Compound, Symmetry, System, experiment, Method, Remark, Result
ordered Al₀.₅In₀.₅GaS₂Se, P1, -, -, GGA-PBEsol, doubtful: it relaxed to a cell whose proportions differ from the given one's by over 8%, hole mass (harmonic mean over directions) 0.897 m_e; shear modulus (Hill average) 17.78 GPa; Young's modulus (Hill average) 44.80 GPa; highest zone-centre vibration of the computed cell 422.8 cm⁻¹; energy of mixing from InGaS2Se and AlGaS2Se in the Cm structure -2.094 meV/atom; Poisson's ratio (Hill average) 0.260
B₄PAs₂Sb, Pmm2, -, -, PET-OMat-S (machine-learned potential), -, bulk modulus 123 GPa
AlRu, P2₁/m, on the lattice of AlCu, "unstrained AlRu (Pm-3m): band gap = 0 eV (metallic, no gap)", HSE, -, calculated band gap 0.00 eV
YGaAl2N4, Pmm2, -, -, HSE, without LO-TO splitting, highest zone-center phonon frequency 731 cm-1
OsPd5, Cmmm, -, -, r²SCAN, -, calculated band gap 0.00 eV
Zr3W2, I4/mmm, on the lattice of Ta3W2, -, r2SCAN-L, -, density of states within about 0.2 eV of the Fermi level 1.444 states/eV per atom
ZnIn₂Te₂Se₂, C2, -, -, GGA-PBEsol, -, lowest optical phonon at the zone centre (negative if imaginary) 53.26 cm⁻¹
NiCu₄, I4/m, +1.2% biaxial strain in the (001) plane, -, PET-OMAD-S (machine-learned potential), -, lowest optical phonon at the zone centre (negative if imaginary) 162.3 cm⁻¹
GaCl, C2/m, +3.6% shear strain between [100] and [010], -, HSE06+D3, -, mean distance to the nearest neighbour 2.407 Å; shortest distance from Cl to its first shell of neighbours 2.407 Å; longest distance from Cl to its first shell of neighbours 2.408 Å
awaruite (Ni₃Fe), -, -1.2% biaxial strain in the (001) plane, -, r²SCAN, without LO-TO splitting, highest zone-center phonon frequency 302 cm-1
ZnBr₃, C2, -, -, HSE12, -, lowest optical phonon at the zone centre (negative if imaginary) 25.53 cm⁻¹
ordered Ga₀.₂Al₀.₈P, I4̄, "+1% biaxial strain in the (110) plane, other dimensions held", -, r²SCAN, -, "energy relative to the unstrained cell 2.688 meV/atom; mean in-plane stress, positive in tension 2.058 GPa"
hexagonal MoP, -, +1% biaxial strain in the (11-20) plane, -, BLYP, -, "density of states within about 0.2 eV of the Fermi level 0.463 states/eV per atom; mean Fermi velocity 5.352 10⁵ m/s; Drude plasma energy (mean over directions) 5.001 eV; resistivity times mean free path, ρλ (mean over directions) 11.77 10⁻¹⁶ Ω m²; energy relative to the unstrained cell 3.757 meV/atom; mean in-plane stress, positive in tension 3.915 GPa"
HfPdCuSn₂, I4̄m2, -, -, HSE, without LO-TO splitting, highest zone-center phonon frequency 235 cm-1
ordered Mg₀.₇₅Zn₀.₂₅Se, P4/mmm, -, -, SevenNet-l3i5 (machine-learned potential), -, formation energy -1.01 eV/atom
Na₂SrSnTe₄, I4̄2m, -, -, GGA-PBEsol, -, elastic constant C33 47.83 GPa; elastic constant C44 7.44 GPa; Poisson's ratio (Hill average) 0.358; longitudinal speed of sound in a polycrystal 2.639 km/s; transverse speed of sound in a polycrystal 1.242 km/s; elastic Debye temperature 132.5 K